SevenNet-0 (machine-learned potential) gives HfNb$_2$N$_3$ [Immm] an average volume per atom of 11.4 Å³/atom.
PET-OMAD-S (machine-learned potential) gives Ba [I4/mmm] an average volume per atom of 58.6 Å³/atom. Measurements on Ba (Im-3m) find a volume of 63.44 Å³/atom (300 K, diffraction).
PBE+U predicts that GdAu$_2$Sn$_4$ [Pnma] has an average volume per atom of 25.2 Å³/atom.
PBEsol gives TiHf$_2$TaSi$_4$ [Pmmm] an average volume per atom of 15.9 Å³/atom.
LDA gives WSeTe [P3m1] an average volume per atom of 21.9 Å³/atom.
PBEsol predicts that TiTaAl$_4$ [Amm2] (uniaxial strain ε = -1% along [010]) has an average volume per atom of 15.6 Å³/atom.
PBE+D3(BJ) gives ZnO [P4/nmm] an average volume per atom of 13.4 Å³/atom. Experiment gives ZnO (P63mc) a volume of 11.90 Å³/atom (293 K, diffraction).
PBE gives Co$_4$AlGe [P-6m2] an average volume per atom of 11.6 Å³/atom.
PET-MAD-S 1.6 (machine-learned potential) predicts that trigonal Te [P3221] (+2.4% uniaxial strain along [0001]) has an average volume per atom of 36.3 Å³/atom. In the lab, unstrained Te (P3221) shows a volume of 33.77 Å³/atom (diffraction).
r²SCAN+rVV10+SOC predicts that GeTiO$_3$ [P4mm] has an average volume per atom of 12.3 Å³/atom.
GFN1-xTB (tight binding) gives ordered Sn$_{0.3125}$Ge$_{0.0625}$Si$_{0.625}$ [P2] (+1% (100) biaxial strain) an average volume per atom of 24.6 Å³/atom.
r2SCAN predicts that MgTiCo6C2 [P4/mmm] (under uniaxial strain of +2% in the [100] direction) has an average volume per atom of 10.5 Å³/atom.
PBE predicts that Cs2ClBr [C2/m] (+0.8% biaxial strain in the (001) plane) has an average volume per atom of 47.8 Å³/atom.
r2SCAN gives cubic double perovskite ScPb$_2$SbO$_6$ an average volume per atom of 13.3 Å³/atom.
MACE-MPA-0 (machine-learned potential) gives Zn$_2$SnO$_4$ [Pbam] an average volume per atom of 12.1 Å³/atom.
MACE-MPA-0 (machine-learned potential) predicts that LaTaO4 [Cmc21] has an average volume per atom of 14.1 Å³/atom. In experiments on it, the volume is 13.72 Å³/atom (diffraction).
PBEsol predicts that Ag$_3$VO$_4$ [C2/c] (+1.5% (001) biaxial strain) has an average volume per atom of 14.2 Å³/atom. In the lab, unstrained Ag3VO4 (C2/c) shows a volume of 14.55 Å³/atom (153 K, diffraction).
PBEsol predicts that SnPbZrTiO$_6$ [Imm2] (+1.2% (001) biaxial strain) has an average volume per atom of 13.4 Å³/atom.
LDA predicts that TaAl$_2$ [Cmmm] has an average volume per atom of 15.5 Å³/atom.
PBE gives CuAlTi$_2$O$_6$ [R3] (uniaxial strain ε = -3% along [1-100]) an average volume per atom of 10.0 Å³/atom.
PET-MAD-S 1.6 (machine-learned potential) gives Sn4SiGe3 [P3m1] an average volume per atom of 28.6 Å³/atom.
BLYP predicts that rutile SnO$_2$ [P4$_2$/mnm] has an average volume per atom of 13.0 Å³/atom. Experiment gives SnO2 (P42/mnm) a volume of 11.91 Å³/atom (diffraction).
PBE predicts that Sn3SeTe2 [P-3m1] (at 1 GPa) has an average volume per atom of 30.4 Å³/atom.
Stillinger-Weber (force field) predicts that ordered Cd$_{0.5}$Zn$_{0.5}$S [P3m1] (+3% (10-10) biaxial strain) has an average volume per atom of 23.0 Å³/atom.
PBE gives CuSbTe2 [R3m] an average volume per atom of 32.6 Å³/atom.
r²SCAN+D3(BJ) gives K$_2$AgF$_4$ [Cmmm] (remark: doubtful: it relaxed to a cell whose proportions differ from the given one's by over 8%) an average volume per atom of 17.9 Å³/atom. Experimentally, K2AgF4 (Cmce) has a volume of 17.95 Å³/atom (200 K, diffraction).
PBE predicts that BaClI [F-43m] has an average volume per atom of 41.8 Å³/atom.
PW91 gives KAsO2 [Pbcm] an average volume per atom of 19.4 Å³/atom. When KAsO2 (Pbcm) is measured, the volume is 18.03 Å³/atom (diffraction).
MACE-MPA-0 (machine-learned potential) gives ordered LiZn$_{0.25}$Cd$_{0.75}$As [P-43m] (at a pressure of 2 GPa) an average volume per atom of 19.7 Å³/atom.
PBE gives NdFeAuSi3 [P-6m2] an average volume per atom of 16.5 Å³/atom.
SCAN predicts that SrGa$_2$ [P6/mmm] (uniaxial strain ε = -3% along [1-100]) has an average volume per atom of 25.1 Å³/atom.
PBEsol gives ordered Ga$_{0.125}$Al$_{0.875}$N [Cm] (at a pressure of 2.5 GPa) an average volume per atom of 10.4 Å³/atom.